trigonal CsSnO6I (P312, trigonal) was studied in r²SCAN, where its electron band mass equals 0.57 mₑ.
Within PBEsol, rhombohedral Ca2PtSe (R-3m, rhombohedral) is found to have a calculated bandgap energy of 0.75 eV.
Within PBEsol, HfO2 (Pca21) (-1.5% uniaxial strain along [001]) (remark: without LO-TO splitting) is found to have a highest optical phonon frequency at Γ of 738 cm⁻¹. Experiment gives unstrained HfO2 (P21/c) a highest zone-centre phonon of 773 cm⁻¹ (Raman scattering).
Within r²SCAN, hexagonal V4SiC2S (P-6m2, hexagonal) is found to have an average volume per atom of 11.2 Å³ per atom.
Within r2SCAN+rVV10, trigonal BAl3N3Sb (P3m1, trigonal) is found to have an average volume per atom of 13.5 Å³ per atom.
Within PBEsol, HfGe2 (Cmcm) (+1.5% biaxial strain in the (001) plane) is found to have a calculated bandgap energy of 0.00 eV. Experimentally, unstrained HfGe2 (Cmcm) has a band gap of 0 eV (a metal, no gap).
Within HSE06, 10H-silicon carbide (P3m1, trigonal) (+1% uniaxial deformation along [0001], cell otherwise fixed) is found to have a calculated bandgap energy of 2.89 eV. In the lab, unstrained SiC (6H, P63mc) shows a band gap of 3.02 eV.
orthorhombic BaLaCuS2Se (Cmcm, orthorhombic) was studied in PBEsol, where its static dielectric constant equals 14.7.
Within HSE06, tetragonal calcium disulfide (I4/mcm, tetragonal) (using the SrS2 cell parameters) is found to have a calculated smallest valence-to-conduction band gap at the same k-point of 2.991 eV.
tetragonal LaTi2Zn4 (I4/mmm, tetragonal) was studied in PBEsol, where its calculated bandgap energy equals 0.00 eV.
orthorhombic TiIrCu (Cmcm, orthorhombic) was studied in HSE06 (remark: without LO-TO splitting), where its highest optical phonon frequency at Γ equals 290 cm⁻¹.
Within r²SCAN, tetragonal ZrVSi (P4/nmm, tetragonal) is found to have an average volume per atom of 16.3 Å³ per atom. In the lab, ZrVSi (P4/nmm) shows a volume of 16.41 Å³/atom (diffraction).
tetragonal Ti6Nb4CoPd (I4/mmm, tetragonal) was studied in r²SCAN, where its DOS within ~0.4 eV of EF equals 1.252 states/eV per atom, its maximum zone-centre vibrational frequency of the computational cell equals 268.4 cm⁻¹ and its enthalpy of mixing ΔH_mix from the P4/mmm end members Ti3Nb2Pd and Ti3Nb2Co equals 21.11 meV atom⁻¹.
trigonal IrCu3Ag2 (P-3m1, trigonal) was studied in r2SCAN+rVV10, where its average volume per atom equals 13.8 Å³ per atom.
rhombohedral GeSi3 (R3m, rhombohedral) (+0.8% biaxial strain parallel to (0001)) was studied in LDA, where its strain energy equals 1.683 meV atom⁻¹ and its ⟨σ∥⟩ (tension positive) equals 1.612 GPa.
Within r²SCAN, AlFeB2O6 (R-3) (remark: not the ground state) is found to have a lowest zone-center optical phonon frequency (negative if imaginary) of 239.5 cm⁻¹.
Bi2O2Se (I4/mmm) was studied in PET-OMAD-S (machine-learned potential), where its Hill shear modulus equals 30.33 GPa, its Hill Young's modulus EH equals 81.21 GPa, its C11 equals 180.3 GPa, its C12 equals 63.34 GPa, its C13 equals 35.48 GPa and its C33 equals 139.0 GPa. In experiments on Bi2O2Se (I4/mmm), the Young's modulus is 59.9 GPa.
scheelite zirconium germanate (-0.75% biaxial strain parallel to (001)) was studied in TPSS, where its calculated bandgap energy equals 4.28 eV.
Within HISS, orthorhombic Y2MnRu3Si4 (C222, orthorhombic) is found to have a total magnetic moment per atom of 0.32 Bohr magnetons per atom.
tetragonal ScZrNi2 (P4/mmm, tetragonal) was studied in LDA, where its average volume per atom equals 15.1 Å³ per atom.
Within r²SCAN, ZrCu2Ga (Fm-3m) is found to have a cell length a of 6.180 Å, a density ρ of 8.105 g/cm3 and an average nearest-neighbour interatomic distance of 2.676 Å.
B2 ZrZn was studied in LDA+SOC, where its DOS within ~0.2 eV of EF equals 0.285 states/eV per atom.
Rb2AuAgS2 (C2/m) was studied in r²SCAN, where its average distance from the S site to its 2 nearest neighbors equals 2.363 Å.
tetragonal Pt2CuAl (I4/mmm, tetragonal) was studied in HSE06, where its E_f equals -0.86 eV/atom.